First-principles data

compound & space group & theory & result & lab value \\
\hline
KAuO$_2$ (potassium aurate) & Cmce & r2SCANh & volume 16.3 Å3/atom & KAuO2 (Pmmm): volume 15.75 Å³/atom (diffraction) \\
LuVGe & P4/nmm & r2SCAN & formation energy from the elements -0.64 eV/atom & - \\
scandium ruthenium boride (Sc$_2$RuB$_6$) & P2/m & PBE & net spin moment 0.00 μB/atom & - \\
Sr2SBr2 & P63mc & HSE06 & calculated minimum direct energy gap 5.12 eV & - \\